## pyrochlore yttrium dititanate
the study of doping limits (r2SCAN, against HSE06's band edges) results
p-type Fermi-level pinning energy above the valence-band maximum: 1.57 eV
n-type pinning energy below the CBM: 0.43 eV

## L21 Ni₂MnGa
r2SCAN results
net magnetic moment μ: 1.19 μ_B/atom
experiment: saturation moment per atom 1 μB (bulk samples)

## LiSiB (space group Pnma), (100) surface
r2SCAN results
work function: 2.84 eV

## Be₃Ga₄Si₃B₂N₁₂ (space group #7)
a calculation of effective masses (r2SCAN on HSE06's structure, without spin-orbit coupling) results
energy separation between the CBM and the opposite-spin conduction band edge: 0.00 eV
interband spacing to the next-higher band at the electron band edge: 0.57 eV
closest approach in energy of the top valence band to the next lower band around the VBM: 0.00 eV
hole effective mass in the lightest direction: 1.77 m₀
mh* along the heaviest direction: 2.62 m₀
energy separation between the VBM and the opposite-spin valence band edge: 0.00 eV

## CaFe2O4-type BaGd₂O₄
r2SCAN results
computed Eg: 3.64 eV

## Cu₆AuO₈ (space group #71)
r2SCAN results
atomic volume: 11.5 Å3/atom

## Pr3AsO6 (space group Cc)
r2SCAN results
ρ: 6.05 g/cm3

## ScTi₂Tc₄ (space group #166)
r2SCAN results
average formation energy E_f for a vacancy set: 2.34 eV

## CdCN2 (space group R-3m)
HSEsol results
computed Eg: 3.61 eV

## ZrTc₄Ge₂ (space group #12)
r2SCAN results
E_form: -0.23 eV/atom

## Sr2Bi2O2Se3 (space group C2/m)
r2SCAN results
atomic volume: 24.8 Å3/atom
experiment: Sr2Bi2O2Se3 (P21/c): volume 24.33 Å³/atom (295 K, diffraction)

## Ca₃Cr₂Si₃O₁₂ (space group #230)
r2SCAN+U results
atomic volume: 10.8 Å3/atom
experiment: volume 10.79 Å³/atom (diffraction)